Computed values

With DD-r2SCANH, we obtain for the neutral Vac_Y defect in Y₂SSeH₂ [#164] (periodic cell with 24 atoms) (remark: doubtful: the moment doesn't fit the electron count, so bands are partly filled on this k-mesh) a calculated largest E_g near the Fermi energy of 1.064 eV, a calculated energy separation between the highest filled and lowest empty states of 0.000 eV, a net spin magnetization integrated over the cell of 2.5 μ_B and a largest single-site spin moment (m_max) of 0.209 μ_B.

With PBEsol, we obtain for Ca substituting for Y in 2H-YCuO2 [P63/mmc] (1 in 8) a calculated largest E_g near the Fermi energy of 2.743 eV and a calculated energy separation between the highest filled and lowest empty states of 0.000 eV. When undoped YCuO2 (phase not stated) is measured, the optical gap is 3.5 eV.

Calculations on the Sb_Se defect (site 2 of 2) in Zn₆SSe₂Te₃ [#8] (1 in every 4 substituted) with HSE06 (remark: doubtful: the cell isn't fully relaxed) yield a calculated largest E_g near the Fermi energy of 0.493 eV, a calculated energy separation between the highest filled and lowest empty states of 0.000 eV, a net spin magnetization integrated over the cell of 0.500 μ_B and a largest single-site spin moment (m_max) of 0.145 μ_B.

With DD-RSH-CAM, we obtain for HMnNiO₃ [#36] a calculated largest E_g near the Fermi energy of 4.883 eV, a calculated energy separation between the highest filled and lowest empty states of 4.883 eV and a largest single-site spin moment (m_max) of 3.586 μ_B.

Calculations on the neutral Vac_Te defect (site 1 of 4) in ordered Mg₀.₂₅Zn₀.₇₅S₀.₅Te₀.₅ [#156] (periodic cell with 48 atoms) with HSE06 yield a calculated largest E_g near the Fermi energy of 0.847 eV and a calculated energy separation between the highest filled and lowest empty states of 0.847 eV.

With DD-r2SCANH, we obtain for the Br_F defect in CuSrSF [#129] (1 in every 8 substituted) a calculated largest E_g near the Fermi energy of 3.497 eV and a calculated energy separation between the highest filled and lowest empty states of 3.497 eV. Experimentally, undoped CuSrSF (P4/nmm) has a band gap of 3.1 eV.

Calculations on the I_Te defect (site 3 of 3) in ordered Cd₀.₂₅Zn₀.₇₅Se₀.₂₅Te₀.₇₅ [#160] (1 in every 12 substituted) with LDA yield a calculated largest E_g near the Fermi energy of 0.724 eV and a calculated energy separation between the highest filled and lowest empty states of 0.000 eV.

Calculations on the Br_S defect (next to 3 Mo) in ordered W₀.₇₅Mo₀.₂₅S₀.₅Se₁.₅ [#156] (16.7% Br doping) with rev-vdW-DF2 yield a calculated largest E_g near the Fermi energy of 0.420 eV and a calculated energy separation between the highest filled and lowest empty states of 0.000 eV.

Calculations on the neutral Vac_Na defect in NaBiTi₂O₆ (NBT) [#99] (periodic cell with 40 atoms) with PBEsol yield a calculated largest E_g near the Fermi energy of 2.469 eV and a calculated energy separation between the highest filled and lowest empty states of 0.000 eV. In the lab, undoped Bi0.5Na0.5TiO3 (rhombohedral perovskite, R3c) shows a band gap of 3.3 eV.

Calculations on the Ti_Ni defect in trirutile-type nickel tantalate (1 in every 4 substituted) with r2SCAN (remark: doubtful) yield a calculated largest E_g near the Fermi energy of 1.333 eV.

With PBEsol, we obtain for the Bi_Ge defect in CaGeP₂O₈ [#15] (1 in every 4 substituted) a calculated largest E_g near the Fermi energy of 2.813 eV and a calculated energy separation between the highest filled and lowest empty states of 0.093 eV.

With HSE06, we obtain for a sheet of H₃OBr a calculated largest E_g near the Fermi energy of 6.348 eV and a calculated energy separation between the highest filled and lowest empty states of 6.348 eV.